In experiments on unstrained Li2O (antifluorite, Fm-3m), the highest zone-centre phonon is 520 cm⁻¹ (powder, Raman spectroscopy). With WC, we obtain for Li2O in Fm-3m, No. 225 (+2.4% (110) biaxial strain) (remark: without LO-TO splitting) a highest zone-center phonon frequency of 521 cm-1.